Relaxed structures from a DFT study of Co on Al's site in AlN (P63mc)

They can include metastable forms, forms that only their symmetry keeps from distorting, and reference structures, such as a clean host or a free molecule. Many lattices were held, and may come from another functional.

A supercell with the defect (35 Al, 1 Co and 36 N atoms, charge +2), relaxed in r2SCAN:
72
Lattice="9.3154 0 0 4.6577 8.0673 0 0 0 9.952" pbc="T T T"
Al 3.137 1.83 0.031
Al 6.179 1.83 0.031
Al 4.658 4.481 0.012
Al 7.714 4.49 0.031
Al 10.917 4.489 0.031
Al 6.193 7.124 0.031
Al 12.438 7.124 0.032
Al 9.316 7.17 0.023
N 9.316 1.792 1.811
N 3.11 1.796 1.906
N 6.206 1.796 1.905
N 4.658 4.481 1.907
N 7.757 4.484 1.906
N 10.874 4.483 1.905
N 6.21 7.164 1.905
N 9.316 7.17 1.913
N 12.422 7.164 1.906
Al 1.599 0.869 2.489
Al 4.658 0.89 2.511
Al 7.717 0.869 2.489
Al 3.112 3.589 2.515
Al 6.204 3.589 2.515
Al 9.316 3.638 2.489
Al 4.658 6.266 2.515
Al 7.768 6.277 2.511
Al 10.864 6.276 2.511
N 1.546 0.9 4.373
N 4.658 0.897 4.402
N 7.77 0.9 4.373
N 3.105 3.585 4.404
N 6.211 3.585 4.404
N 9.316 3.577 4.373
N 4.658 6.274 4.404
N 7.762 6.273 4.402
N 10.869 6.274 4.402
Al 3.108 1.796 4.981
Al 6.208 1.795 4.981
Al 9.316 1.792 4.96
Al 4.658 4.481 4.99
Al 7.759 4.482 4.981
Al 10.873 4.482 4.981
Al 6.209 7.166 4.981
Al 9.316 7.17 4.989
Al 12.422 7.166 4.981
N 3.1 1.789 6.892
N 6.217 1.789 6.893
N 9.316 1.792 6.856
N 4.658 4.481 6.886
N 7.769 4.478 6.892
N 10.862 4.478 6.893
N 6.211 7.177 6.893
N 9.316 7.17 6.887
N 12.421 7.177 6.892
Al 1.541 0.903 7.412
Al 7.775 0.903 7.412
Al 9.316 3.571 7.412
Al 4.658 0.89 7.461
Al 3.11 3.587 7.464
Al 6.207 3.587 7.464
Al 4.658 6.269 7.464
Al 7.768 6.277 7.461
Al 10.863 6.277 7.461
N 1.49 0.932 9.388
N 4.658 0.894 9.369
N 7.826 0.932 9.388
N 9.316 3.512 9.388
N 3.11 3.587 9.366
N 6.207 3.587 9.366
N 4.658 6.269 9.366
N 7.765 6.275 9.369
N 10.867 6.275 9.369
Co 9.316 1.792 9.949

A supercell with the defect (95 Al, 1 Co and 96 N atoms, charge +2), relaxed in r2SCAN:
192
Lattice="12.4205 0 0 6.2102 10.7565 0 0 0 14.928" pbc="T T T"
Al 3.14 1.832 0.03
Al 6.21 1.798 0.007
Al 9.279 1.832 0.03
Al 4.671 4.49 0.008
Al 7.751 4.49 0.008
Al 10.819 4.494 0.028
Al 14.024 4.492 0.03
Al 6.211 7.157 0.008
Al 9.314 7.17 0.005
Al 12.419 7.174 0.012
Al 15.529 7.168 0.007
Al 7.749 9.811 0.028
Al 17.093 9.809 0.03
Al 10.87 9.857 0.013
Al 13.969 9.858 0.013
N 12.42 1.792 1.811
N 3.108 1.796 1.905
N 6.21 1.793 1.9
N 9.311 1.796 1.905
N 4.657 4.481 1.903
N 7.763 4.481 1.903
N 10.863 4.482 1.904
N 13.978 4.482 1.905
N 6.21 7.171 1.903
N 9.315 7.17 1.9
N 12.42 7.169 1.906
N 15.525 7.17 1.9
N 7.761 9.855 1.904
N 10.867 9.86 1.906
N 13.973 9.86 1.906
N 17.079 9.855 1.905
Al 1.598 0.87 2.494
Al 4.669 0.892 2.505
Al 7.751 0.892 2.505
Al 10.822 0.87 2.495
Al 3.116 3.592 2.514
Al 6.211 3.587 2.502
Al 9.305 3.592 2.513
Al 12.42 3.638 2.494
Al 4.659 6.274 2.502
Al 7.762 6.274 2.501
Al 10.866 6.287 2.504
Al 13.975 6.287 2.505
Al 6.211 8.951 2.513
Al 9.325 8.956 2.504
Al 12.42 8.964 2.503
Al 15.516 8.956 2.505
N 1.542 0.903 4.373
N 4.656 0.897 4.395
N 7.765 0.897 4.395
N 10.879 0.903 4.374
N 3.106 3.586 4.398
N 6.211 3.585 4.395
N 9.316 3.586 4.398
N 12.421 3.573 4.373
N 4.658 6.275 4.396
N 7.764 6.275 4.395
N 10.869 6.273 4.395
N 13.973 6.273 4.395
N 6.211 8.964 4.398
N 9.314 8.966 4.395
N 12.421 8.964 4.396
N 15.527 8.966 4.395
Al 3.108 1.796 4.989
Al 6.21 1.794 4.992
Al 9.312 1.796 4.989
Al 12.42 1.793 5
Al 4.661 4.484 4.992
Al 7.76 4.484 4.992
Al 10.864 4.483 4.989
Al 13.977 4.483 4.989
Al 6.21 7.167 4.992
Al 9.314 7.17 4.992
Al 12.42 7.172 4.991
Al 15.527 7.17 4.992
Al 7.762 9.855 4.989
Al 10.869 9.859 4.991
Al 13.972 9.859 4.992
Al 17.079 9.855 4.989
N 3.102 1.791 6.883
N 6.21 1.792 6.887
N 9.318 1.791 6.883
N 12.42 1.792 6.89
N 4.656 4.481 6.888
N 7.763 4.481 6.888
N 10.87 4.48 6.883
N 13.97 4.48 6.883
N 6.21 7.172 6.888
N 9.315 7.171 6.887
N 12.42 7.17 6.887
N 15.525 7.171 6.887
N 7.762 9.863 6.883
N 10.867 9.86 6.887
N 13.973 9.86 6.887
N 17.078 9.863 6.883
Al 1.556 0.894 7.476
Al 4.659 0.895 7.474
Al 7.762 0.895 7.474
Al 10.864 0.894 7.476
Al 3.105 3.586 7.473
Al 6.21 3.585 7.475
Al 9.315 3.586 7.473
Al 12.42 3.59 7.476
Al 4.657 6.275 7.475
Al 7.763 6.275 7.476
Al 10.868 6.276 7.474
Al 13.973 6.276 7.474
Al 6.21 8.963 7.473
Al 9.317 8.963 7.474
Al 12.42 8.964 7.474
Al 15.524 8.963 7.474
N 1.556 0.895 9.378
N 4.658 0.898 9.376
N 7.764 0.898 9.376
N 10.865 0.895 9.378
N 3.105 3.585 9.377
N 6.211 3.585 9.375
N 9.317 3.585 9.377
N 12.421 3.589 9.378
N 4.658 6.276 9.375
N 7.764 6.276 9.375
N 10.868 6.274 9.376
N 13.974 6.274 9.376
N 6.211 8.966 9.377
N 9.315 8.964 9.376
N 12.421 8.964 9.373
N 15.527 8.964 9.376
Al 12.42 1.793 9.925
Al 3.11 1.794 9.952
Al 6.21 1.794 9.957
Al 9.31 1.794 9.952
Al 4.66 4.484 9.955
Al 7.76 4.484 9.956
Al 10.865 4.486 9.953
Al 13.976 4.485 9.952
Al 6.21 7.168 9.956
Al 9.315 7.171 9.958
Al 12.42 7.173 9.957
Al 15.526 7.17 9.958
Al 7.765 9.856 9.953
Al 10.869 9.859 9.956
Al 13.971 9.859 9.956
Al 17.077 9.855 9.953
N 12.419 1.792 11.836
N 3.1 1.793 11.869
N 6.21 1.791 11.863
N 9.319 1.792 11.87
N 4.657 4.482 11.858
N 7.763 4.482 11.858
N 10.871 4.477 11.871
N 13.97 4.477 11.869
N 6.21 7.171 11.858
N 9.316 7.171 11.864
N 12.42 7.17 11.86
N 15.524 7.171 11.863
N 7.76 9.865 11.871
N 10.867 9.86 11.86
N 13.973 9.86 11.86
N 17.08 9.864 11.87
Al 1.542 0.903 12.381
Al 4.66 0.892 12.437
Al 7.76 0.892 12.437
Al 10.877 0.902 12.38
Al 3.114 3.59 12.439
Al 6.21 3.586 12.44
Al 9.307 3.59 12.439
Al 12.421 3.573 12.381
Al 4.658 6.274 12.44
Al 7.763 6.275 12.441
Al 10.87 6.279 12.439
Al 13.97 6.279 12.437
Al 6.21 8.954 12.439
Al 9.32 8.964 12.439
Al 12.42 8.964 12.441
Al 15.52 8.963 12.438
N 4.642 0.895 14.343
N 7.778 0.895 14.343
N 3.112 3.59 14.342
N 6.211 3.584 14.343
N 9.31 3.589 14.342
N 4.657 6.277 14.343
N 7.766 6.277 14.343
N 10.877 6.261 14.344
N 13.964 6.262 14.343
N 6.211 8.958 14.343
N 9.308 8.978 14.344
N 12.42 8.964 14.345
N 15.532 8.977 14.343
N 1.49 0.935 14.362
N 10.929 0.932 14.361
N 12.422 3.511 14.361
Co 12.418 1.791 14.92

A supercell with the defect (35 Al, 1 Co and 36 N atoms, charge +2), relaxed in HSE06 with r2SCAN's correction to the forces for the k-mesh:
72
Lattice="9.3133 0 0 4.6567 8.0656 0 0 0 9.9491" pbc="T T T"
Al 3.137 1.832 0.032
Al 6.177 1.833 0.032
Al 4.657 4.481 0.012
Al 7.71 4.489 0.033
Al 10.917 4.489 0.032
Al 6.19 7.122 0.032
Al 12.437 7.121 0.032
Al 9.314 7.17 0.024
N 9.31 1.791 1.792
N 3.107 1.794 1.905
N 6.201 1.794 1.904
N 4.654 4.479 1.907
N 7.752 4.481 1.905
N 10.869 4.481 1.905
N 6.205 7.161 1.904
N 9.311 7.167 1.913
N 12.416 7.161 1.905
Al 1.599 0.869 2.487
Al 4.656 0.891 2.51
Al 7.713 0.869 2.486
Al 3.112 3.589 2.515
Al 6.201 3.589 2.515
Al 9.313 3.64 2.487
Al 4.656 6.264 2.515
Al 7.765 6.276 2.511
Al 10.861 6.276 2.51
N 1.547 0.903 4.369
N 4.659 0.899 4.401
N 7.771 0.903 4.369
N 3.107 3.587 4.404
N 6.211 3.587 4.403
N 9.316 3.578 4.369
N 4.659 6.276 4.403
N 7.763 6.275 4.401
N 10.869 6.275 4.401
Al 3.107 1.796 4.979
Al 6.207 1.796 4.98
Al 9.314 1.793 4.956
Al 4.657 4.481 4.989
Al 7.757 4.482 4.98
Al 10.87 4.482 4.98
Al 6.207 7.166 4.98
Al 9.314 7.17 4.988
Al 12.42 7.166 4.979
N 9.311 1.79 6.85
N 3.095 1.786 6.892
N 6.213 1.786 6.892
N 4.654 4.479 6.884
N 7.765 4.474 6.891
N 10.856 4.474 6.892
N 6.206 7.175 6.892
N 9.311 7.167 6.885
N 12.415 7.175 6.892
Al 1.539 0.904 7.406
Al 7.775 0.904 7.406
Al 9.313 3.569 7.407
Al 4.657 0.89 7.459
Al 3.108 3.587 7.461
Al 6.205 3.587 7.461
Al 4.657 6.269 7.461
Al 7.766 6.276 7.458
Al 10.86 6.276 7.459
N 1.477 0.943 9.391
N 4.659 0.897 9.368
N 7.842 0.943 9.391
N 9.316 3.496 9.392
N 3.111 3.589 9.363
N 6.207 3.59 9.363
N 4.659 6.27 9.363
N 7.765 6.276 9.368
N 10.867 6.276 9.368
Co 9.314 1.792 9.946

A supercell with the defect (35 Al, 1 Co and 36 N atoms, charge +2), relaxed in PBEsol with r2SCAN's correction to the forces for the k-mesh:
72
Lattice="9.3391 0 0 4.6695 8.0879 0 0 0 9.9644" pbc="T T T"
Al 3.143 1.836 0.03
Al 6.197 1.836 0.03
Al 4.67 4.494 0.011
Al 7.736 4.501 0.03
Al 10.943 4.5 0.029
Al 6.209 7.145 0.03
Al 12.47 7.145 0.03
Al 9.339 7.19 0.023
N 9.336 1.794 1.804
N 3.116 1.799 1.909
N 6.218 1.799 1.909
N 4.667 4.491 1.911
N 7.774 4.493 1.909
N 10.899 4.493 1.908
N 6.222 7.18 1.909
N 9.336 7.187 1.917
N 12.45 7.18 1.909
Al 1.6 0.873 2.488
Al 4.67 0.893 2.513
Al 7.738 0.873 2.488
Al 3.119 3.598 2.517
Al 6.219 3.598 2.517
Al 9.339 3.644 2.488
Al 4.669 6.283 2.517
Al 7.787 6.293 2.513
Al 10.891 6.292 2.513
N 1.552 0.905 4.378
N 4.672 0.902 4.41
N 7.793 0.905 4.378
N 3.115 3.597 4.412
N 6.229 3.597 4.412
N 9.342 3.588 4.378
N 4.673 6.293 4.412
N 7.784 6.292 4.409
N 10.9 6.293 4.41
Al 3.115 1.8 4.986
Al 6.225 1.8 4.986
Al 9.339 1.797 4.965
Al 4.67 4.494 4.995
Al 7.78 4.494 4.986
Al 10.899 4.494 4.986
Al 6.225 7.187 4.986
Al 9.339 7.189 4.994
Al 12.454 7.186 4.986
N 3.104 1.791 6.903
N 6.23 1.791 6.903
N 9.336 1.795 6.862
N 4.667 4.491 6.895
N 7.786 4.487 6.903
N 10.886 4.487 6.903
N 6.223 7.194 6.904
N 9.336 7.187 6.896
N 12.449 7.194 6.902
Al 1.542 0.907 7.424
Al 7.796 0.906 7.424
Al 9.338 3.578 7.424
Al 4.669 0.892 7.469
Al 3.117 3.597 7.472
Al 6.221 3.597 7.472
Al 4.669 6.285 7.472
Al 7.788 6.293 7.469
Al 10.89 6.293 7.469
N 1.488 0.942 9.404
N 4.672 0.899 9.381
N 7.856 0.942 9.404
N 9.341 3.515 9.403
N 3.12 3.6 9.377
N 6.225 3.6 9.377
N 4.672 6.288 9.377
N 7.788 6.294 9.381
N 10.896 6.294 9.381
Co 9.339 1.798 9.96
